Simulation summary

crystal & symmetry & method & cell volume per atom [Å3/atom] & measured \\
\hline
Li₂PtAs & F-43m & r²SCAN+rVV10 & 13.5 & - \\
double perovskite Ba₂ZnUO₆ & - & r²SCAN+rVV10 & 14.6 & - \\
ZnAl₂S₄ (zinc aluminum sulfide) & Fd-3m & DFT-r2SCAN & 17.9 & volume = 17.88 Å³/atom (diffraction) \\
CeNi3 & R-3m & DFT-r2SCAN & 14.2 & CeNi3 (P63/mmc): volume = 14.80 Å³/atom (diffraction) \\
YTiO2N & Cc & DFT-r2SCAN & 11.7 & - \\
PrRuGe & P4/nmm & DFT-r2SCAN & 21.6 & - \\
LaRh & Pm-3m & DFT-PBE & 23.2 & - \\
La2Au & Pnma & DFT-PBE & 30.8 & - \\